First-principles data

* NaBiTi2O6 (P4mm, no. 99), neutral Bi self-interstitial (Bi_i), 30-atom simulation cell: TPSS calculated widest gap near the Fermi level 1.367 eV, calculated gap between filled and empty levels 0.000 eV; vs measured: undoped Bi0.5Na0.5TiO3 (rhombohedral perovskite, R3c): band gap = 3.3 eV
* TiRh3Au5 (Imm2, no. 44): r2SCAN density of states within about 0.4 eV of the Fermi level 0.722 states/eV per atom
* marcasite-type RuN2 (100), film thickness 10.2 Å: HSEsol+SOC (remark: doubtful: it includes the strain energy of another functional's geometry) surface energy 2.85 J/m2
* La2Cu2O5 (Pbam, no. 55), substitutional Na impurity at the La site (NaLa), 1 out of 8: r2SCAN density of states within about 0.4 eV of the Fermi level 0.211 states/eV per atom